DFT results

Formula	Symmetry	System	Method	Result	experimental value
GeSi3	P-4m2	-	LDA	bulk modulus B_0 90 GPa	-
NaCl-type SeSn	-	+1.5% [001] uniaxial strain	PBE	E_strained − E_unstrained 2.203 meV/atom; uniaxial stress σ (positive in tension) 1.645 GPa	-
1T-RhTe2	-	(0001) in-plane biaxial strain of -2.4%	PET-MAD-S 1.6 (machine-learned potential)	V/N 24 Å3/atom	unstrained RhTe2 (Pa-3): volume 22.27 Å³/atom (diffraction)
Hf3O8Zr	P1, triclinic	-	SevenNet-0 (machine-learned potential)	formation enthalpy -3.5 eV atom⁻¹	-